Computed values

compound	symmetry	system	lab value	method	volume [Å³ per atom]
MgLaYO4	I4mm, No. 107	P = 4 GPa	-	DFT (LDA)	12.1
ZnPdO2	Pmna, No. 53	-	-	SevenNet-0 (machine-learned potential)	12.7
rutile VO2	P42/mnm	-	volume 9.77 Å³/atom (diffraction)	DFT-r2SCAN	9.7
CoNiSi4	R-3m, No. 166	uniaxial strain ∥ [11-20]: -1%	-	MACE-MPA-0 (machine-learned potential)	13.1
GaSn11	Cm, No. 8	-	-	MACE-MPA-0 (machine-learned potential)	27.7
W (tungsten)	-	-	volume 15.85 Å³/atom (diffraction)	GFN1-xTB (tight binding)	17.1
Li2TaVO6	R-3, No. 148	-	-	revTPSS	10.0
PbGe3Se8	Cmmm, No. 65	-	-	PET-OMat-S (machine-learned potential)	26.3
Ga2AlP3	P3m1	-	-	DFT-PBEsol	20.2
Na2AgSn	P63/mmc, No. 194	-	-	DFT-PBE	26.7
GeSi2N4	R3m, No. 160	P = 7.5 GPa	-	CHGNet 0.3.0 (machine-learned potential)	8.8
ordered W0.5Mo0.5	Cmmm, No. 65	-	-	DFT-PBE	15.9
rock-salt ScN	Fm-3m	-	volume 11.39 Å³/atom (diffraction)	DFT-r2SCAN	11.5
Sr2HfTiO6	I4/m	-1.5% biaxial strain in the (001) plane	-	vdW-DF2	13.4
MnRuCo2Pb2	P-3m1, No. 164	uniaxial strain ∥ [1-100]: -0.75%	-	PET-OMat-S (machine-learned potential)	15.8
Ga3PAs2	Cc	-	-	DFT-r2SCAN	21.9